Computed values

PET-MAD-S 1.6 (machine-learned potential) predicts that Al3As2Sb (P3m1) (same cell size and shape as Al3P2Sb) has an elastic tensor component C44 of 31.12 GPa, a νH of 0.315, a polycrystalline longitudinal sound velocity of 5.519 km s⁻¹, a speed of sound (shear waves, polycrystal) of 2.868 km s⁻¹ and a Debye temperature from elastic constants of 334.7 K.

GGA-PBEsol gives Cr6GaPb (Pm-3) an average DOS within approximately ±0.2 eV of the Fermi level of 0.739 states/eV per atom.

GGA-PBEsol predicts that a 2D form of Ga2SeS has a cell parameter a of 3.652 Å, a mean distance to the closest neighbouring atom of 2.394 Å and a thickness d from the bottommost to the topmost atom of 4.697 Å.

SevenNet-0 (machine-learned potential) predicts that Hf2ZrTiN4 (R3m) has an enthalpy of formation of -1.76 eV per atom.

PET-OMAD-S (machine-learned potential) predicts that SnCO4 (I-4) (-1.2% equibiaxial strain in (001)) has an E(ε) − E(0) of 0.408 meV per atom and an average in-plane stress (tensile positive) of -0.432 GPa.

BLYP gives SnSiGe2 (I-42d) (-3% biaxial strain in the (001) plane) a lowest optical phonon frequency at Γ (imaginary shown as negative) of 67.19 cm^-1.

DFT-LDA predicts that WMoS2Te2 (P-6m2) (+0.8% equibiaxial strain in (10-10)) has an E(ε) − E(0) of 0.717 meV per atom and an average in-plane stress (tensile positive) of 0.931 GPa.

EAM (force field) gives B2 CoAl (Pm-3m) an arithmetic mean of the Voigt and Reuss shear moduli of 30.33 GPa, a Young's modulus (Voigt–Reuss–Hill average) of 84.49 GPa, an elastic tensor component C11 of 140.6 GPa, an elastic tensor component C12 of 126.8 GPa and an elastic tensor component C44 of 71.42 GPa. Experiment gives it a Young's modulus of 294 GPa (B2).

revPBE gives a 2D form of PbMnCl2I2 (biaxial strain ε∥ = +1.2%) an electron affinity χ of 3.74 eV.

PBE+D3(BJ) predicts that a sheet of GaSe has a theoretical Eg (direct) of 2.152 eV.

GGA-PBEsol gives zinc-blende HgSe (F-43m) a bulk modulus of 51 GPa. Experimentally, HgSe (F-43m) has a bulk modulus of 51.7 GPa (zincblende).

GGA-PBEsol gives CsLiO (Cmcm) an enthalpy of formation of -1.37 eV per atom.

PET-OMat-S (machine-learned potential) predicts that cubic Ca2Sn has a bulk modulus of 31 GPa.

PET-MAD-S 1.6 (machine-learned potential) predicts that HfWCN (P4/mmm) (remark: without LO-TO splitting) has a highest Γ-point phonon frequency of 573 cm^-1.

r²SCAN predicts that HfMoCN (R3m) has an average DOS within approximately ±0.2 eV of the Fermi level of 0.380 states/eV per atom and a Fermi velocity averaged over the Fermi surface of 5.236 10⁵ m/s.

r²SCAN predicts that YAlBN3 (P3m1) has a cell volume per atom of 11.3 Å³/atom.

GFN1-xTB (tight binding) predicts that PbSi5N8 (I-4) has a theoretical Eg (direct) of 2.594 eV.

DFT-LDA gives Al2NP (R3m) (+1.5% equibiaxial strain in (0001)) (remark: without LO-TO splitting) a highest Γ-point phonon frequency of 651 cm^-1.

GGA-PBE predicts that YTaO4 (C2/c) has a theoretical electronic band gap of 3.67 eV. In experiments on YTaO4 (phase not stated), the optical gap is 5.0 eV (luminescence excitation spectrum).

GGA-PBE predicts that Mn11Fe12C6 (Fm-3m) has a cell parameter a of 10.37 Å.

PET-OMat-S (machine-learned potential) predicts that Pb3C2Ge (Cm) has a lowest optical phonon frequency at Γ (imaginary shown as negative) of 27.66 cm^-1.

RPBE predicts that a 2D form of Sn2SSe3 (remark: doubtful) has a CBM effective mass of 0.33 m_0.

r²SCAN+rVV10 predicts that orthorhombic SnS (Pnma) has a bulk modulus of 32 GPa. Experiment gives it a bulk modulus of 36.6 GPa (synchrotron powder XRD under pressure).

DFT-LDA gives GaAlBN3 (Cm) (under an applied pressure of 4 GPa) a harmonic mean of the directional hole effective masses of 0.835 m_0.

r²SCAN gives Zn6Sb3As (R-3m) a cell parameter a of 8.532 Å, a lattice constant c of 11.16 Å, a ρ_calc of 5.893 g cm⁻³ and a mean distance to the closest neighbouring atom of 2.589 Å.

rigid-ion Morse (force field) predicts that rutile TiO2 (P4_2/mnm) (+1.5% equibiaxial strain in (100)) has a cell volume per atom of 10.6 Å³/atom. As measured, unstrained TiO2 (P42/mnm) has a volume of 10.39 Å³/atom (diffraction).

GGA-PBE predicts that As2Sb2SeSTe4 (Imm2) has a theoretical electronic band gap of 0.00 eV.

GGA-PBEsol gives dhcp Fe (P63/mmc) (remark: doubtful) a cell volume per atom of 9.8 Å³/atom. When Fe (Im-3m) is measured, the volume is 11.78 Å³/atom (diffraction).

GGA-PBEsol predicts that Ga4PAs3 (R3m) has a theoretical electronic band gap of 0.35 eV. In the lab, Ga4PAs3 (alloy, F-43m) shows a band gap of 1.72 eV (film, photoluminescence).

GGA-PBEsol gives LaZn5 (P6/mmm) (-2.4% biaxial strain in the (0001) plane) a cell volume per atom of 16.8 Å³/atom. In experiments on unstrained LaZn5 (P6/mmm), the volume is 18.36 Å³/atom (296 K, diffraction).

PET-OMat-S (machine-learned potential) gives Ta3W2C5 (R-3m) (strained +3.6% in shear between [1-100] and [11-20]) an E(ε) − E(0) of 7.462 meV per atom and a shear stress of 5.987 GPa.

rev-vdW-DF2 predicts that Cu6SnMoS8 (Pm) (+0.5% equibiaxial strain in (001)) (remark: doubtful: the gap is so narrow that the bands may be crossed or inverted) has a theoretical electronic band gap of 0.13 eV.